{"compound": "NiAu", "space_group": "P4/nmm", "system": "(001) surface, 6.9 Å film", "method": "PBEsol+SOC", "net magnetization [μB per atom]": 0.28}
{"compound": "TiSnSSe3", "system": "sheet", "method": "HSE", "remark": "doubtful", "work function φ [eV]": 6.08}
{"compound": "Al2Pd2Ti3", "space_group": "R-3m", "system": "neutral Al-on-Ti antisite defect (Al_{Ti}) (next to 6 Al, 4 Pd and 4 Ti), 28-atom cell, from the pure elements", "method": "SevenNet-0 (machine-learned potential)", "defect formation energy [eV]": -0.25}
{"compound": "SnZn2Au8", "space_group": "C2/m", "system": "(001) slab, 12.8 Å film", "method": "optB88-vdW", "work function φ [eV]": 5.09}
{"compound": "α-Si3N4", "space_group": "P31c", "system": "Li substituting for Si (site 1 of 2), 1 in 24", "method": "HSE", "computed maximum bandgap in the neighbourhood of the Fermi energy [eV]": 4.066, "computed energy gap between occupied and unoccupied states [eV]": 1.226, "M_tot per cell [μ_B]": 3, "highest spin magnetic moment among all atomic sites [μ_B]": 0.582, "measured": "undoped Si3N4 (P31c): optical gap 5.6 eV (powder, diffuse reflectance edge)"}
{"compound": "ZrNi2Cu", "space_group": "I4/mmm", "system": "(100) surface, 3.8 Å film", "method": "HSE03+SOC", "work function φ [eV]": 3.73}
{"compound": "InMgCa", "space_group": "Pnma", "method": "GGA-PBEsol", "average DOS within approximately ±0.4 eV of the Fermi level [states/eV per atom]": 0.610}
{"compound": "Ni2PtFe", "space_group": "I-4m2", "system": "Mo at the Fe position (Mo_{Fe}), 20% Mo", "method": "PBEsol+DMFT", "maximum long-time d-shell magnetic moment in the paramagnetic phase [μ_B]": 2.537, "largest instantaneous d-shell magnetic moment [μ_B]": 2.772}